r²SCAN gives LuUCu4Si4 [P4/mmm, No. 123] a sizes of spin moments (with spin-orbit coupling, U) of 2.09 μB. GW (G0W0 from r²SCAN) gives perite PbBiO2Cl a theoretical least direct gap of 3.51 eV, a quasiparticle weight at valence top of 0.77, a quasiparticle weight at conduction bottom of 0.83, a theoretical band gap with spin-orbit coupling of 3.30 eV and a theoretical least direct gap with spin-orbit coupling of 3.34 eV. Measurements on it find an optical gap of 2.45 eV (at an unstated temperature, by diffuse reflectance, on a powder). r²SCAN+rVV10 gives Ba2AgBi [Fm-3m, No. 225] a nearest neighbours (Ba–Ag) of 3.61 Å and a nearest neighbours (Ba–Bi) of 3.61 Å. r²SCAN+rVV10 gives ZrSnF6 [P2/c, No. 13] an electrons per atom (filled shells, F 2p) of 5.6 and a band centre from the valence band top (filled shells, F 2p) of -4.01 eV.